Computed values

rSCAN predicts that Si₅C₃ in P4̄3m has a mean atomic volume of 13 Å3/atom.

GGA-PBEsol gives Ta₂TiHfO₈ in I4/mmm a mean atomic volume of 10 Å3/atom.

MACE-MPA-0 (machine-learned potential) predicts that CuO in P6₃mc (remark: doubtful: it relaxed to a cell whose proportions differ from the given one's by over 8%) has a mean atomic volume of 12 Å3/atom. Measurements on CuO (C2/c) find a volume of 10.11 Å³/atom (diffraction).

GGA-PBEsol gives B2 PdCu a mean atomic volume of 13 Å3/atom. Experimentally, it has a volume of 13.34 Å³/atom (diffraction).

MACE-MPA-0 (machine-learned potential) predicts that NiV₃ScN₅ in Amm2 has a mean atomic volume of 15 Å3/atom.

PET-OMat-S (machine-learned potential) predicts that MgCdSe2 in Pmn21 has a mean atomic volume of 28 Å3/atom.

GGA-PBEsol predicts that InHf₂N₃ in Immm has a mean atomic volume of 12 Å3/atom.

GGA-PBE gives In in R3̄m a mean atomic volume of 27 Å3/atom. Experimentally, In (I4/mmm) has a volume of 25.49 Å³/atom (diffraction).

PBE+D3(BJ) gives 1T-TaSe2 in P-3m1 a mean atomic volume of 21 Å3/atom. In the lab, TaSe2 (P63/mmc) shows a volume of 21.67 Å³/atom (diffraction).

PET-OMAD-S (machine-learned potential) predicts that Cd₄STe₃ in Pm has a mean atomic volume of 32 Å3/atom.

GGA-PBEsol predicts that VTiO₄ in Pmn2₁ has a mean atomic volume of 16 Å3/atom.

r2SCAN meta-GGA predicts that GaIn₃P₂As₂ in Fmm2 has a mean atomic volume of 26 Å3/atom.

PET-OMAD-S+D3(BJ) (machine-learned potential) gives 2H-CdI₂ a mean atomic volume of 32 Å3/atom. In the lab, CdI2 (P3m1) shows a volume of 35.47 Å³/atom (diffraction).

r2SCAN meta-GGA gives CuNa₂F₄ in P2₁/c a mean atomic volume of 12 Å3/atom. Experimentally, it has a volume of 12.26 Å³/atom (diffraction).

GGA-PBE gives Sn₂SiGeO₈ in P1 a mean atomic volume of 19 Å3/atom.

r2SCAN meta-GGA gives L10 FeNi in P4/mmm a mean atomic volume of 11 Å3/atom. When it is measured, the volume is 11.49 Å³/atom (diffraction).